First-principles data

VNbP2 in Imm2, (010) face, 8.2 Å film
functional: PBE
surface energy: 2.63 J/m²

Li3Ag in P63/mmc, (0001) surface, 9.3 Å film
functional: WC
remark: doubtful
density of states within about 0.2 eV of the Fermi level: 0.235 states/eV per atom

ordered In0.5Al0.25Ga0.25P0.75As0.25 in Amm2, neutral P monovacancy (V_P) (next to 1 Al, 1 Ga and 2 In), 32-atom cell, from the pure elements
functional: r2SCAN
defect formation energy: 3.24 eV

MgLiN in Pnma
functional: PBEsol
volume: 10.4 Å³ per atom

ordered Mg0.5Cd0.5Se in R3m, neutral Se on the Mg site (Se_Mg), 28-atom cell
functional: r2SCAN
mean outward shift of the defect site's first shell of neighbours: 0.113 Å
largest shift of a host atom: 0.177 Å

NbC, (001)-oriented film, about 9 Å thick
functional: LDA
density of states within about 0.2 eV of the Fermi level: 0.407 states/eV per atom

Zn2EuAs2 in P-3m1
functional: PBEsol
largest spin moment on one atom: 6.730 μB
experiment: ordered moment = 7.33 μB (single crystal, for Eu, 4 K, single-crystal neutron diffraction)

GaS in R-3m, sheet, 3 layers
functional: LDA
ionization potential: 5.94 eV
experiment: GaS (P63/mmc): ionisation energy = 6.5 eV

ordered Hf0.5Zr0.5Se2, two-dimensional structure
functional: HSE06
ionization potential: 5.99 eV

PtPdGeSi in Pmc21
functional: PBEsol
energy of formation: -0.59 eV per atom

Heusler AlMn2V, (110) face, 6.2 Å film
functional: LDA
remark: doubtful
net moment: 0.79 μB per atom

ordered SnS1.5Te0.5 in R-3m, substitutional P on the Te site (P_Te), 1 in 4
functional: PBE+D3
substitution energy: 1.37 eV

wurtzite InAs in P63mc, (11-20) face, 8.7 Å film
functional: PBE
electron affinity: 4.08 eV
experiment: InAs (F-43m): electron affinity = 4.9 eV (300 K)

hexagonal close-packed Ni, (10-10) face, 8.5 Å film
functional: vdW-DF-cx
net moment: 0.65 μB per atom

Bi4Sb2Se3Te6 in Cm, two-dimensional structure, 1 layer
functional: PET-OMAD-S+D3(BJ) (machine-learned potential)
energy of formation: -0.11 eV per atom

Hf3CN2 in P-3m1, neutral C-on-N antisite, under +0.8% of biaxial strain in the (0001) plane ({111} on the underlying cubic axes), 24-atom cell, from the pure elements
functional: PBE
defect formation energy: 1.19 eV